r²SCAN+D4 predicts that Ac3N2 in Fddd has a volume of 25.2 Å³ per atom.
r²SCAN0 predicts that Sr23Ca8CrO32 in P4/mmm has a volume of 16.0 Å³ per atom.
r²SCAN+rVV10 gives CuCd8Sb15 in P1 a volume of 30.7 Å³ per atom.
r2SCAN predicts that Sr2Pd7 in R-3m has a volume of 19.1 Å³ per atom.
r2SCAN predicts that LaAu2Al2 in P4/nmm has a volume of 20.8 Å³ per atom.
r²SCANh gives MgInCrO4 in Imma a volume of 11.5 Å³ per atom.
PBEsol predicts that Ni3Se8 in R-3 has a volume of 17.7 Å³ per atom.
r2SCAN predicts that Mg2Au in Pnma has a volume of 19.0 Å³ per atom. As measured, it has a volume of 19.01 Å³/atom (diffraction).
r2SCAN gives NeMo12N9 in Imm2 (spin polarisation off) a volume of 11.2 Å³ per atom.
r2SCAN predicts that BaPdBi in Pnma has a volume of 28.9 Å³ per atom.
r²SCAN+rVV10 gives Tl2Te5 in C2/m a volume of 35.0 Å³ per atom.
r2SCAN predicts that Co16PtSi15 in Fm-3m has a volume of 10.7 Å³ per atom.
r²SCAN+rVV10 gives La6GeSb2 in Amm2 a volume of 32.0 Å³ per atom.
r²SCAN+rVV10 predicts that CuCdGaS3 in Cc has a volume of 20.4 Å³ per atom.
r²SCAN0 predicts that Ba15CrHf16O48 in I4mm has a volume of 14.4 Å³ per atom.
r²SCANh gives Mg7Hg8RhO16 in C2/m a volume of 13.1 Å³ per atom.